anti-Ruddlesden–Popper Ba4As2O (I4/mmm): calculated and measured properties

Lattice constant a. Measurements give 5.125 Å. Calculations give 5.152 Å with PBEsol.

Lattice constant c. Experiment gives 17.336 Å. Calculations give 17.13 Å with PBEsol.